cubic Cs₂LiTlCl₆ in Fm-3m, cubic, under biaxial strain of +1% in the (001) plane; HSE; computed E_gap 2.83 eV
tetragonal ZrRhAuZn in I-4m2, tetragonal; SCAN; computed E_gap 0.00 eV
tetragonal MgLaZnIn₂ in I4mm, tetragonal; HSE; computed E_gap 0.00 eV
orthorhombic ordered Ba₀.₅Sr₀.₂₅Ca₀.₂₅Se in Cmmm, orthorhombic; PBEsol0+SOC; computed E_gap 3.24 eV
trigonal ZnTe in P3m1, trigonal; GGA-PBEsol; computed E_gap 1.24 eV; vs lab value: ZnTe (F-43m): band gap 2.3 eV (300 K)
rhombohedral CaPbF₆ in R-3, rhombohedral; GW (G0W0 from HSE06); computed E_gap 8.15 eV
orthorhombic Hf₅Au in Cmmm, orthorhombic; HSE; computed E_gap 0.00 eV
3R-MoS₂, +3.6% shear deformation between [1-100] and [0001]; PBEsol+DMFT; computed E_gap 1.03 eV
tetragonal Ni₂CuAl in I-4m2, tetragonal; BLYP; computed E_gap 0.00 eV
orthorhombic LaScO3 in Pnma, +1.2% uniaxial strain along [010]; DD-RSH-CAM; computed E_gap 7.36 eV; vs lab value: unstrained LaScO3 (Pnma): band gap 6.0 eV (onset of optical conductivity)
NaLiAl2Te4 in I-4; M06-HF; computed E_gap 7.52 eV
W2C in P-31m; rSCAN; computed E_gap 0.00 eV; vs lab value: W2C (hexagonal): band gap 0 eV (a metal, no gap)
cubic IrPTe in P2₁3, cubic; GGA-PBEsol; computed E_gap 0.72 eV
rhombohedral SrPdH₆ in R-3m, rhombohedral; HSE; computed E_gap 2.73 eV
CdMg3O4 in P-4m2; SCAN0; computed E_gap 4.28 eV
Hf2IrRh in Fm-3m; r2SCAN+D3(BJ)-ATM; computed E_gap 0.00 eV
chalcopyrite ZnSnP₂, under biaxial strain of +0.8% in the (100) plane; HSE; computed E_gap 1.57 eV; vs lab value: unstrained ZnSnP2 (I-42d): band gap 1.66 eV
tetragonal Zr₂AuZn in P4/mmm, tetragonal; GGA-PBEsol; computed E_gap 0.00 eV
LaAlS2 in P21/m; vdW-DF-C09; computed E_gap 0.69 eV
CsN3 in R-3m; PBEsol+D3(BJ); computed E_gap 4.04 eV
ilmenite-type ZnSiO₃ in R-3, rhombohedral; HSE; computed E_gap 5.97 eV
tetragonal PdAg₈ in I4/mmm, tetragonal; LDA+SOC; computed E_gap 0.00 eV
tetragonal Ag₂ZnGeTe₄ in I-4, tetragonal, +2.4% shear deformation between [100] and [001]; PBE0; computed E_gap 1.43 eV
monoclinic Cs₂Li₂PtO₄ in C2/m, monoclinic; HISS; computed E_gap 3.24 eV